| formula | symmetry | theory | remark | result | experiment |
|---|---|---|---|---|---|
| D019 WCo3 | - | r²SCAN | - | maximum on-site magnetic moment 1.13 Bohr magnetons; Js 0.00 T; absolute DOS spin polarization at EF 0.00 %; energetic preference for ferromagnetism over the lowest-lying alternative ordering -24 meV per magnetic atom | - |
| Hf4Co2In4Sn | P2/m | r²SCAN | - | maximum on-site magnetic moment 1.05 Bohr magnetons; Js 0.00 T; absolute DOS spin polarization at EF 0.00 %; energetic preference for ferromagnetism over the lowest-lying alternative ordering -35 meV per magnetic atom | - |
| CrVS3 | P-1 | r²SCAN | - | maximum on-site magnetic moment 2.81 Bohr magnetons; Js 0.27 T; absolute DOS spin polarization at EF 100 %; energetic preference for ferromagnetism over the lowest-lying alternative ordering -41 meV per magnetic atom | - |
| MnPd3O8 | P2/m | r²SCAN | the magnetic order is undecided | maximum on-site magnetic moment 2.45 Bohr magnetons; Js 0.00 T; energetic preference for ferromagnetism over the lowest-lying alternative ordering -7 meV per magnetic atom | - |
| Rb2VO3 | Cmcm | HSE | the magnetic order is undecided | maximum on-site magnetic moment 0.73 Bohr magnetons; Js 0.11 T; energetic preference for ferromagnetism over the lowest-lying alternative ordering 0.0 meV per magnetic atom | - |
| Sc4FeAl3 | P4/mmm | r²SCAN | the magnetic order is undecided | maximum on-site magnetic moment 2.30 Bohr magnetons; Js 0.08 T; absolute DOS spin polarization at EF 21 %; energetic preference for ferromagnetism over the lowest-lying alternative ordering 1 meV per magnetic atom | - |
| Mn4Al11 | P-1 | r²SCAN | - | maximum on-site magnetic moment 2.62 Bohr magnetons; Js 0.12 T; absolute DOS spin polarization at EF 10 % | - |
| Fe2O(PO4) | C2/c | r2SCAN+U | - | maximum on-site magnetic moment 3.93 Bohr magnetons; Js 0.00 T; energetic preference for ferromagnetism over the lowest-lying alternative ordering -58 meV per magnetic atom | Fe2O(PO4) (Pnma): ordered moment = 4.22 μB (for Fe, the larger of two iron sites, at 12.1 K) |
| Ni6GaSn | P4/mmm | r²SCAN | the magnetic order is undecided | maximum on-site magnetic moment 0.52 Bohr magnetons; Js 0.00 T; absolute DOS spin polarization at EF 0.00 %; energetic preference for ferromagnetism over the lowest-lying alternative ordering -2 meV per magnetic atom | - |
| BaCu3O4 | Cmmm | r²SCAN | - | maximum on-site magnetic moment 0.57 Bohr magnetons; Js 0.00 T | - |
| Mn6ZnGaN2 | Fm-3m | r²SCAN | the magnetic order is undecided | maximum on-site magnetic moment 2.93 Bohr magnetons; Js 0.00 T; absolute DOS spin polarization at EF 0.00 %; energetic preference for ferromagnetism over the lowest-lying alternative ordering -47 meV per magnetic atom | - |
| Li4Ni3V3Sb2O16 | Cm | r2SCAN+U | the magnetic order is undecided | maximum on-site magnetic moment 1.66 Bohr magnetons; Js 0.04 T; energetic preference for ferromagnetism over the lowest-lying alternative ordering 0.0 meV per magnetic atom | - |
| CaLaCrTiO6 | Pc | r²SCAN | - | maximum on-site magnetic moment 2.33 Bohr magnetons; Js 0.00 T; energetic preference for ferromagnetism over the lowest-lying alternative ordering -18 meV per magnetic atom | - |
| TiCoPt | P4/nmm | r²SCAN | the magnetic order is undecided | maximum on-site magnetic moment 1.85 Bohr magnetons; Js 0.42 T; absolute DOS spin polarization at EF 22 %; energetic preference for ferromagnetism over the lowest-lying alternative ordering 1 meV per magnetic atom | - |
| PbSb2O6-type manganese antimonate | - | HSE | - | maximum on-site magnetic moment 4.39 Bohr magnetons; Js 0.00 T; energetic preference for ferromagnetism over the lowest-lying alternative ordering -3 meV per magnetic atom | saturation moment per atom = 0.5444 μB (powder, in a saturating field, 2.4 K, pulsed-field magnetisation up to 25 T); MnSb2O6 (P321): ordered moment = 4.12 μB (for Mn, 6 K, neutron powder diffraction) |
| Lu2BeSi | P21/m | r²SCAN | - | maximum on-site magnetic moment 0.08 Bohr magnetons; Js 0.07 T; absolute DOS spin polarization at EF 14 %; energetic preference for ferromagnetism over the lowest-lying alternative ordering 7 meV per magnetic atom | - |
| LuMnSn2 | Pbam | r²SCAN | the magnetic order is undecided | maximum on-site magnetic moment 3.76 Bohr magnetons; Js 0.00 T; absolute DOS spin polarization at EF 0.00 %; energetic preference for ferromagnetism over the lowest-lying alternative ordering -2 meV per magnetic atom | - |
| Cu3MoSe4 | P-43m | r²SCAN | - | maximum on-site magnetic moment 0.65 Bohr magnetons; Js 0.07 T; absolute DOS spin polarization at EF 100 %; energetic preference for ferromagnetism over the lowest-lying alternative ordering 10 meV per magnetic atom | - |
| Mn2PdB | Cmcm | GGA-PBEsol | - | maximum on-site magnetic moment 1.83 Bohr magnetons; Js 0.00 T; absolute DOS spin polarization at EF 0.00 %; energetic preference for ferromagnetism over the lowest-lying alternative ordering -63 meV per magnetic atom | - |
| NbMn2B4 | Immm | r²SCAN | - | maximum on-site magnetic moment 2.37 Bohr magnetons; Js 0.88 T; absolute DOS spin polarization at EF 26 %; energetic preference for ferromagnetism over the lowest-lying alternative ordering 61 meV per magnetic atom | - |
| LaPu2O6 | P-3m1 | r²SCAN | the magnetic order is undecided | maximum on-site magnetic moment 3.24 Bohr magnetons; Js 0.67 T; absolute DOS spin polarization at EF 100 %; energetic preference for ferromagnetism over the lowest-lying alternative ordering 2 meV per magnetic atom | - |
| Tl2NiMn2O6 | R-3 | r2SCAN+U | the magnetic order is undecided | maximum on-site magnetic moment 2.67 Bohr magnetons; Js 0.26 T; energetic preference for ferromagnetism over the lowest-lying alternative ordering -19 meV per magnetic atom | - |
| Eu3HgO | Pm-3m | r²SCAN | - | maximum on-site magnetic moment 6.74 Bohr magnetons; Js 2.09 T; absolute DOS spin polarization at EF 55 %; energetic preference for ferromagnetism over the lowest-lying alternative ordering 26 meV per magnetic atom | - |
| Nb4CoPt3 | Pmm2 | r²SCAN | - | maximum on-site magnetic moment 1.57 Bohr magnetons; Js 0.06 T; absolute DOS spin polarization at EF 2 %; energetic preference for ferromagnetism over the lowest-lying alternative ordering -45 meV per magnetic atom | - |